MgLaGa (P-62m): theory against experiment

### Lattice constant c
| source | value | notes |
|---|---|---|
| PBEsol | 4.581 Å | calculated |
| PBE | 4.636 Å | calculated |
| measured | 4.596 Å | - |

### Volume
| source | value | notes |
|---|---|---|
| SevenNet-0 (machine-learned potential) | 25.56 Å³/atom | calculated |
| PBE | 25.73 Å³/atom | calculated |
| HSEsol | 25.01 Å³/atom | calculated |
| PBEsol | 24.67 Å³/atom | calculated |
| r2SCAN | 25.61 Å³/atom | calculated |
| r2SCAN+rVV10 | 25.32 Å³/atom | calculated |
| PET-OMat-S (machine-learned potential) | 25.67 Å³/atom | calculated |
| measured | 25.56 Å³/atom | diffraction |

### Lattice constant a
| source | value | notes |
|---|---|---|
| PBEsol | 7.481 Å | calculated |
| PBE | 7.595 Å | calculated |
| measured | 7.602 Å | diffraction |